First-principles data

We ran r²SCAN on MoRu<sub>3</sub>(20-21) surface [P6<sub>3</sub>/mmc] and found that its work function is 4.79 eV. We ran r²SCAN on Hf<sub>2</sub>Mn<sub>12</sub>P<sub>7</sub> [P-6] and found that its theoretical density is 7.59 g/cm³, its energy relative to competing phases is 13 meV per atom, its E<sub>coh</sub> is 4.28 eV/atom and its DOS(E<sub>F</sub>) is 0.53 per eV per atom. We ran r2SCAN+rVV10 on Fe<sub>7</sub>Al [I4/mmm] and found that its theoretical density is 7.39 g/cm³, its energy relative to competing phases is 4 meV per atom, its E<sub>coh</sub> is 4.87 eV/atom and its DOS(E<sub>F</sub>) is 0.42 per eV per atom. We ran r²SCAN on Heusler Pd<sub>2</sub>MnIn(3 3 1) surface and found that its work function is 4.25 eV. We ran r2SCAN+rVV10 on Sc<sub>5</sub>Ga<sub>2</sub>Sb [I4/mcm] and found that its modulus of elasticity in shear is 45 GPa and its tensile modulus is 114 GPa. We ran GGA-PBEsol on C15 LaRu<sub>2</sub> [Fd-3m] and found that its cell volume per atom is 18.3 Å3/atom. When it is measured, the volume is 19.05 Å³/atom (diffraction). We ran r²SCAN on MgV<sub>2</sub>Ga<sub>4</sub> [I4/mmm] and found that its bulk modulus B is 100 GPa. When Hg<sub>4</sub>BeSe<sub>5</sub> [I-4] is calculated with HSE06+D3, the computed lowest direct bandgap is 0.70 eV, the computed band gap with SOC is 0.58 eV, the theoretical density is 7.96 g/cm³ and the energy relative to competing phases is 16 meV per atom. When carbon bisulfide(0 1 0) surface [Cmce] is calculated with r2SCAN+rVV10, the γ<sub>surf</sub> is 0.11 J/m^2. When FeNi<sub>5</sub>Al<sub>2</sub>(0 1 0) surface [Pbam] is calculated with r²SCAN, the work function is 4.34 eV. When ordered InAs<sub>0.25</sub>P<sub>0.75</sub> [Amm2] is calculated with HSE06 with spin-orbit coupling, the computed bandgap energy is 1.05 eV. When KTlGeTe<sub>5</sub> [I4/mcm] is calculated with the study of doping limits (r2SCAN+rVV10, against HSE06's band edges), the p-type doping limit above the VBM is -0.38 eV, the depth of the n-type pinning level below the bottom of the conduction band is -0.10 eV and the lesser of the p-type doping limit above E<sub>V</sub> and the n-type doping limit below E<sub>C</sub> is -0.38 eV. When cesium hydrogen sulfide(1 1 2) surface [I4/m] is calculated with r2SCAN+rVV10, the γ<sub>surf</sub> is 0.27 J/m^2. When Mg<sub>2</sub>Ti<sub>4</sub>O<sub>9</sub> [P-3c1] is calculated with r²SCAN, the bulk modulus B is 199 GPa. When CsCl-type RuGa(2 1 1) surface is calculated with r2SCAN+rVV10, the work function is 4.68 eV. We ran r²SCAN on the (101) surface of CaTi2N3 [Immm] and found that its work function is 2.60 eV.